Computed values

crystal & symmetry & system & theory & V/N [Å³ per atom] & experiment \\
\hline
Zr2VMo & R-3m & - & MACE-MPA-0 (machine-learned potential) & 18.7 & - \\
Sc2In2Al3N7 & R3m & - & r²SCAN & 10.4 & - \\
BaNi3Li2 & P6/mmm & - & r²SCAN & 15.6 & - \\
ZnGa2Se3S & Cm & - & r²SCAN & 23.2 & - \\
Sr2CaI6 & P-62m & - & r2SCAN+D3(BJ)-ATM & 36.3 & - \\
CuScO2 & C2/m & - & rigid-ion Morse (force field) & 12.7 & CuScO2 (P63/mmc): volume 12.79 Å³/atom (300 K, diffraction) \\
Sr2AuSb & P4/mmm & - & PET-OMat-S (machine-learned potential) & 31.2 & - \\
2H-gold & - & - & HSE06 & 17.7 & volume 17.77 Å³/atom (diffraction) \\
TaMoB2 & Amm2 & - & HSE03 & 10.7 & - \\
AgCdAlS3 & Cm & - & PBEsol & 22.0 & - \\
delafossite silver indium oxide & R-3m & uniaxial [11-20] strain of -3% & PET-OMat-S+D3(BJ) (machine-learned potential) & 14.8 & unstrained AgInO2 (R-3m): volume 14.63 Å³/atom (diffraction) \\
MoNi3Zn2 & P4/mmm & - & rev-vdW-DF2 & 12.2 & - \\
InBiS2 & P2/c & - & PBEsol & 25.2 & - \\
Al2PAs & R-3m & - & r2SCAN-L & 17.1 & - \\
PtPdCuSn & I-4m2 & - & HSE06 & 15.4 & - \\
YTeBr & Pmmn & - & PET-MAD-S 1.6+D3(BJ) (machine-learned potential) & 34.6 & - \\